Calculated properties

- chalcopyrite silver gallium selenide: r²SCAN-L unit cell dimension a 6.062 angstrom, c lattice constant 10.968 angstrom [observed: a = 5.98 Å (chalcopyrite, 300 K)]
- chalcopyrite FeAgSe2 [#122]: PBE calculated smallest direct gap 0.44 eV
- ferroelectric tin thiohypodiphosphate, at the r2SCAN geometry: HSE06 with spin-orbit coupling calculated smallest direct gap 2.87 eV
- TlCr5Se8 [C2/m]: PBE (remark: in its own antiferromagnetic order) magnetic moment 0.00 μB/atom
- Heusler SnHfRu2: HSE06 E_form -0.88 eV per atom
- rutile GeO2 [P42/mnm]: RPBE cell volume per atom 10.0 A^3/atom [observed: volume = 9.20 Å³/atom (diffraction)]
- hexagonal rhenium diboride: optB88-vdW c33 990 GPa, c44 247 GPa, c66 238 GPa [observed: C33 = 1023 GPa (hexagonal ReB2 type, 295 K, resonant ultrasound spectroscopy), C44 = 269 GPa (hexagonal ReB2 type, 295 K, resonant ultrasound spectroscopy), C66 = 241 GPa (hexagonal ReB2 type, 295 K, resonant ultrasound spectroscopy)]
- jalpaite (CuAg3S2): MS2 cell volume per atom 17.6 A^3/atom [observed: volume = 18.41 Å³/atom (diffraction)]
- tetragonal potassium borohydride [#137]: optB88-vdW calculated smallest direct gap 6.09 eV
- niter (potassium nitrate): LDA unit cell dimension a 5.915 angstrom, b lattice parameter 5.272 angstrom, c lattice constant 8.953 angstrom [observed: a = 5.41 Å (oP20, on the paper's own axes)]
- rock-salt calcium telluride: BEEF-vdW cell volume per atom 33.6 A^3/atom [observed: volume = 31.93 Å³/atom (diffraction)]
- alpha-BaZn2As2 [Pnma]: vdW-DF-cx calculated energy band gap 0.19 eV [observed: BaZn2As2 (tetragonal ThCr2Si2-type (beta), I4/mmm): band gap = 0.23 eV (ceramic, four-probe dc conductivity)]
- orthorhombic PtGd [#62]: optB88-vdW magnetic moment 3.56 μB/atom [observed: net moment = 3.35 μB/atom (at 4.2 K, from the spontaneous magnetisation)]
- monoclinic Cu4KAsS4 [#4]: revTPSS cell volume per atom 19.0 A^3/atom [observed: volume = 19.65 Å³/atom (293 K, diffraction)]
- β-GeS2 [P21/c]: r²SCAN+D3 E_form -0.39 eV per atom [observed: formation enthalpy = -125 kJ/mol (at 298 K, by fluorine bomb calorimetry)]
- lithium fluoride: BLYP c33 102 GPa, c44 60.7 GPa, c66 60.7 GPa [observed: C44 = 62.8 GPa (single crystal, 300 K, adiabatic)]
- tetragonal zinc fluoride: PBEsol highest phonon frequency as q → 0 including the nonanalytic term 504 cm-1
- orthorhombic palladium iodate [#61]: revPBE+D3 E_form -0.20 eV per atom
- alpha-WB [I41/amd]: vdW-DF-cx B0 356 GPa [observed: bulk modulus = 381 GPa (powder, radial X-ray diffraction in a diamond anvil cell to 36 GPa)]
- rock-salt rubidium bromide: r²SCANh Debye temperature (ΘD) 140 K [observed: Debye temperature = 130 K (calorimetric, fit at T near theta/2)]
- magnesite (magnesium carbonate): r2SCAN cell volume per atom 9.3 A^3/atom [observed: volume = 9.30 Å³/atom (diffraction)]
- ThCr2Si2-type Pd2BaAs2: RPBE compressional wave velocity vp 3.61 km/s, shear wave velocity 2.01 km/s, Debye temperature (ΘD) 234 K [observed: Pd2BaAs2 (ThCr2Si2-type tetragonal, I4/mmm): Debye temperature = 137 K (single crystal, calorimetric, specific heat)]
- hexagonal Fe2BP3O12 [#176]: PBE0 unit cell dimension a 8.084 angstrom, c lattice constant 7.440 angstrom [observed: a = 8.031, c = 7.409 Å (hexagonal)]
- monoclinic EuKPSe4 [#11]: r²SCAN+D4 m_spin(Eu) 6.85 μ_B